DFT results

Formula; Space group; System; measured; Theory; Remark; Formation energy [eV/atom]
ordered Fe₂CoSi₀.₂₅Ge₀.₇₅; P-43m; -; -; HSE06; doubtful: it includes the strain energy of another functional's geometry; -0.10
Ti6Mo3WRh2; I4mm; -; -; MS2; doubtful: it includes the strain energy of another functional's geometry; -0.32
Ga2Al5P5As2; Cm; -; -; N12; doubtful: it includes the strain energy of another functional's geometry; -0.44
ordered Bi₂Te₁.₅Se₀.₅S; Cm; -; -; r2SCAN+D3(BJ); -; -0.38
ordered ZrS₁.₅Se₀.₅; Pmn2₁; nanosheet, layer count 1; -; r2SCAN+D3(BJ); -; -1.72
Zn2SnGeAs4; I-4; -; -; LDA; -; -0.08
AgBiSTe; P4/nmm; -; -; r2SCAN+SOC; doubtful: it includes the strain energy of another functional's geometry; -0.12
Ir2Cu3Al5; C2/m; -; -; PBEsol; -; -0.47
GdRbTe₄; P4/nbm; -; -; PBEsol; -; -0.95
Pt₂RhRu₅; P3m1; -; -; HSE06; doubtful: it includes the strain energy of another functional's geometry; 0.01
FeMnNi₃Pt; P4mm; -; -; vdW-DF-cx; doubtful: it includes the strain energy of another functional's geometry; 0.01
CaN₂Ta; R-3m; -; formation enthalpy -643.7 kJ/mol, or -1.668 eV/atom (powder, high-temperature oxide melt drop solution calorimetry); PBEsol; -; -1.39
ReSeTe; F-43m; -; -; HSE06; doubtful: it includes the strain energy of another functional's geometry; -0.35
K2Cu2Si3C; I4mm; -; -; PET-OMAD-S (machine-learned potential); -; 0.72
PtS₄V; C2/m; nanosheet, layer count 1; -; PBEsol; doubtful: it includes the strain energy of another functional's geometry; -0.65
Ag₃Li₂Lu; P-3m1; -; -; r2SCAN+D3(BJ)+SOC; doubtful: it includes the strain energy of another functional's geometry; -0.16
NbNiTa; Fmmm; -; -; r2SCAN; -; -0.21
Nb2Fe3Al; P63/mmc; -; -; r2SCAN; -; -0.19
Ag₆MgPd₂; C2/m; -; -; r2SCAN+rVV10; doubtful: it includes the strain energy of another functional's geometry; -0.16
O₃SnSr; R-3c; -; -; r2SCAN; -; -2.48
Co₈Fe₅Ir; Amm2; -; -; PBEsol; -; 0.04
BiO₆Pb₂Sc; R-3; -; -; HSE06; -; -1.62
AgCdNaSe₂; P3m1; -; -; rMS-RPBEl; doubtful: it includes the strain energy of another functional's geometry; -0.55
IrNb₂Pd; P4/mmm; -; -; PET-MAD-S 1.6 (machine-learned potential); -; -0.45